Computed values

AuCu5 (space group Pmmn), +0.75% axial strain in the [001] direction by PET-OMat-S (machine-learned potential) => volume 12.9 Å³/atom
Mo5NbTi (space group Fmm2), +1% axial strain in the [010] direction by PBEsol => volume 15.7 Å³/atom
LaPd4Zn (space group F-43m) by PBEsol => volume 17.7 Å³/atom
Co2W (space group C2/m), under an applied pressure of 12 GPa by HISS => volume 11.2 Å³/atom
Al2SeTe (space group P-6m2) by MACE-MPA-0+D3(BJ) (machine-learned potential) => volume 27.4 Å³/atom
wurtzite ZnS (space group P63mc) by PBEsol => volume 19.2 Å³/atom [expt.: volume = 19.81 Å³/atom (diffraction)]
AsIn3NSb (space group Cm), Cm ordering, 67% unlike pairs by r²SCAN => volume 25.3 Å³/atom
Mo3NbTa2 (space group R-3m) by HSE06 => volume 17.2 Å³/atom
Al5Co4Ta (space group P4/mmm) by MACE-MPA-0 (machine-learned potential) => volume 12.6 Å³/atom
Br2Cl2MgRb2 (space group I4/mmm) by r²SCAN => volume 30.7 Å³/atom
AlCo2Ir2Ti2Zn (space group P-4m2) by SevenNet-0 (machine-learned potential) => volume 13.7 Å³/atom
C12H10O2 (space group P21/c) by r²SCAN+D3(BJ) => volume 9.8 Å³/atom [expt.: volume = 10.25 Å³/atom (150 K, diffraction)]
AsSc4Te2Ti (space group P2/m) by r²SCAN (remark: not the ground state) => volume 24.1 Å³/atom
W2Fe3Si (space group P63/mmc), spins parallel by rMS-RPBEl => volume 12.3 Å³/atom
Na3Mn2AsO6 (space group C2/m) by PBEsol => volume 11.0 Å³/atom
HfMg4O8Si (space group P3m1) by r²SCAN => volume 11.3 Å³/atom
Cd2PbSe4Zn (space group P1), Cm ordering, 46% unlike pairs by r²SCAN => volume 28.9 Å³/atom
B-tantala, +0.5% (001) biaxial strain by MACE-MPA-0+D3(BJ) (machine-learned potential) => volume 12.2 Å³/atom [expt.: unstrained Ta2O5 (Pmmm): volume = 12.73 Å³/atom (diffraction)]
Nb2Se (space group P4/nmm), -2% biaxial strain in the (001) plane by HSE06+D3(BJ) => volume 16.8 Å³/atom [expt.: unstrained Nb2Se (C2/m): volume = 18.51 Å³/atom (diffraction)]
chalcopyrite silver aluminium sulfide by BEEF-vdW => volume 22.0 Å³/atom [expt.: volume = 20.80 Å³/atom (diffraction)]
silver(I) oxide (Ag2O) (space group Imma) by r²SCAN => volume 16.5 Å³/atom [expt.: Ag2O (Pn-3m): volume = 17.50 Å³/atom (diffraction)]
NaSrSb (space group P63/mmc) by rSCAN => volume 32.0 Å³/atom
Mo2Se4Te2Zr (space group Cm) by r²SCAN+rVV10 => volume 23.8 Å³/atom
AgPd2Zr (space group P63/mmc) by r²SCAN+SOC => volume 17.9 Å³/atom